First-principles data

Compound & Symmetry & System & experiment & Functional & Remark & Result \\
\hline
tetragonal CuTlAs(001) & P4/nmm & - & - & r2SCAN+rVV10 & - & work function 3.51 eV \\
monoclinic Na$_{2}$TeO$_{3}$ (sodium tellurite) & P2$_{1}$/c & - & formation enthalpy = -1003 kJ/mol & HSE06 & - & formation enthalpy -1.49 eV per atom \\
monoclinic InGa$_{2}$As$_{3}$(010) & Cc & - & - & r2SCAN+rVV10 & - & ionization potential 5.09 eV \\
Ni8Rh15VO32 & Cm & - & - & r2SCAN+U & - & formation enthalpy -1.08 eV per atom \\
orthorhombic Te$_{2}$SeO$_{7}$ & Pmn2$_{1}$ & Mn at the Se position & - & the study of a defect (r2SCAN+rVV10, along one configuration coordinate) & - & FWHM of the defect emission band at 300 K 0.68 eV; Huang-Rhys factor of the defect 44.7 \\
hexagonal ScRhGe(11$\bar{2}$1) & P$\bar{6}$2m & - & - & BEEF-vdW, on RPBE's structures & - & energy of adsorption E$_{ad}$ of carbon at the BEEF-vdW level 2.35 eV; BEEF-vdW adsorption energy of CH$_{3}$ 0.15 eV; BEEF-vdW adsorption energy difference E$_{ads}$(C) − E$_{ads}$(CH$_{3}$) 2.20 eV \\
monoclinic AgHgBr$_{3}$(021) & C2/m & - & - & r2SCAN+D4 & perhaps lowered by a distortion & surface formation energy 0.15 J m-2 \\
orthorhombic Ca5 Ce1 Pd6 & Cmmm & - & - & r2SCAN & - & net spin moment 0.07 Bohr magnetons per atom \\
CuAu-type NaBi & - & - & - & r2SCAN+rVV10 & - & average energy of a set of vacancies 0.64 eV \\
orthorhombic Ta$_{4}$Ga$_{2}$C(101) & Pbam & - & - & r2SCAN & - & surface formation energy 2.51 J m-2 \\
cubic GdRh$_{3}$B & Pm$\bar{3}$m & - & saturation moment per atom = 1.374 μB (cubic perovskite, ceramic, 2 K, isothermal magnetisation) & r2SCAN+rVV10 & - & net spin moment 1.27 Bohr magnetons per atom \\
MgBeTe2 & I-42d & - & - & HSE06 with spin-orbit coupling & - & linear spin-splitting coefficient at the conduction band minimum (HSE06) 0.00 eV Å; Rashba contribution to the spin texture at the conduction band edge (HSE06) 0.00 %; valley splitting Δ$_{v}$ of the valence band edge at the HSE06 level 0.000 meV; HSE06+SOC band gap indirectness (E$_{dir}$ − E$_{g}$) 0.00 eV \\